DFT results

PBE run on CoNi2Cu [P2/m], -3.6% biaxial strain in the (010) plane finished: D(E) averaged from about 0.2 eV below to about 0.2 eV above EF = 1.280 states/eV per atom, mean Fermi velocity ⟨vF⟩ = 2.323 10⁵ m/s, spin polarization near EF = -72.29 %, maximum site-projected spin moment = 1.582 μ_B
PBEsol run on NaScHf2O6 [Pmm2] finished: mean atomic volume = 13.4 Å³/atom
LDA run on HfVTiO6 [P3m1], at 10 GPa finished: dilatation ΔV/V = -3.195 %
PBE+D3(BJ) run on WMoSe3Te [P3m1], -2.25% uniaxial strain along [1-100], other dimensions held finished: lowest optical phonon frequency at Γ (imaginary shown as negative) = 30.64 cm^-1
PBE run on ordered Sn0.2Si0.3Ge0.5 [Cm], +2.4% biaxial strain in the (100) plane, other dimensions held finished: theoretical bandgap = 0.00 eV
PBE run on VW2MoSi8 [P2/m], +2% biaxial strain in the (010) plane, other dimensions held finished: D(E) averaged from about 0.4 eV below to about 0.4 eV above EF = 0.270 states/eV per atom, strain energy = 17.36 meV per atom, mean in-plane stress (negative in compression) = 9.826 GPa
MACE-MPA-0+D3(BJ) (machine-learned potential) run on CuAlTi2O6 [R3] finished: formation energy = -2.73 eV atom⁻¹
PBE run on Sb2S3, sheet, -1% biaxial strain in its plane finished: mean NN distance = 2.497 Å, thickness between the outermost atoms = 6.848 Å, minimum distance from Sb to its nearest neighbors = 2.469 Å, maximum distance from Sb to its first-shell neighbors = 2.857 Å
PBEsol run on Sb2Te3, freestanding sheet finished: VBM depth below vacuum = 4.95 eV
r2SCAN run on ordered Hf0.5Zr0.5O2 [Pmmn], -1.5% biaxial strain in the (001) plane (remark: doubtful) finished: directionally averaged hole effective mass (harmonic mean) = 1.227 mₑ
PBE run on SrMgTi2O6 [I4mm] finished: formation energy = -2.96 eV atom⁻¹
PET-MAD-S 1.6 (machine-learned potential) run on Al3P2As [P3m1] finished: elastic stiffness c44 = 39.55 GPa
PBEsol run on ZrPtS2Se2, freestanding sheet, +3.2% biaxial strain in its plane (remark: doubtful) finished: VBM depth below vacuum = 6.05 eV
revPBE run on Sr2HfSnO6 [P4/mmm], at 5 GPa finished: me* = 0.33 mₑ
PBE+D3(BJ) run on 2H-SnS2 [P-3m1], +0.8% biaxial strain in the (0001) plane finished: unit-cell edge length a = 3.697 Å, c = 5.757 Å, mass density = 4.456 g/cm^3, mean NN distance = 2.590 Å, minimum distance from S to its nearest neighbors = 2.590 Å, maximum distance from S to its first-shell neighbors = 2.590 Å; vs experiment: unstrained SnS2 (2H, P-3m1): a = 3.647, c = 5.899 Å; unstrained SnS2 (hexagonal, P-3m1): density 4.5 g/cm³
PW91 run on TmMg [Pm-3m] finished: theoretical bandgap = 0.00 eV
r2SCAN run on TiAu2 [I4/mmm] (remark: without LO-TO splitting) finished: highest-frequency Γ mode without LO–TO splitting = 222 cm^-1
MS2 run on Hf2Nb3 [Fmmm], +1.5% biaxial strain in the (100) plane finished: theoretical bandgap = 0.00 eV
PBE run on Mg3Ni3As4 [P-43m] finished: formation energy = -0.24 eV atom⁻¹
LDA run on BaTaAu4Al4 [P4mm] (remark: doubtful: it includes the strain energy of another functional's geometry) finished: formation energy = -0.29 eV atom⁻¹
PBE run on RbOH [Cmcm], +4.5% shear strain between [010] and [001] finished: strain energy = 0.205 meV per atom, shearing stress = 0.091 GPa
LDA run on KScPBr [R3m] finished: theoretical direct gap Eg,dir = 2.031 eV
PET-OMat-S (machine-learned potential) run on TiMoVN3 [Imm2] finished: mean atomic volume = 9.5 Å³/atom
PBE+U run on K2CoNiO3 [C2/c] finished: maximum site-projected spin moment = 2.630 μ_B
PBE run on ZrNb3Si2Ge2 [Pmm2], +1.6% biaxial strain in the (001) plane finished: D(E) averaged from about 0.2 eV below to about 0.2 eV above EF = 0.546 states/eV per atom
PBE+D3(BJ) run on beta-InSe [P63/mmc], -4.5% biaxial strain in the (0001) plane (remark: without LO-TO splitting) finished: highest-frequency Γ mode without LO–TO splitting = 240 cm^-1; vs experiment: unstrained InSe (P63/mmc): highest zone-centre phonon 227 cm⁻¹ (micro-Raman at room temperature)
PBE+U run on SeVO4F [C2/c] finished: magnetic moment per atom = 0.29 Bohr magnetons per atom
PBE run on Zr2HfTaGe4 [Pmmm], +1% biaxial strain in the (010) plane finished: theoretical bandgap = 0.00 eV
PBE run on TmFeGa4 [Cmcm] finished: formation energy = -0.36 eV atom⁻¹
r2SCAN+D4 run on cubic spinel CdIn2O4 finished: mean atomic volume = 13.8 Å³/atom; vs experiment: volume 13.75 Å³/atom (diffraction)
PBEsol run on Au6CSi2 [P-62m], at 8 GPa finished: mean atomic volume = 15.1 Å³/atom
PBE run on YScInN3 [P3m1] (remark: doubtful) finished: directionally averaged hole effective mass (harmonic mean) = 0.432 mₑ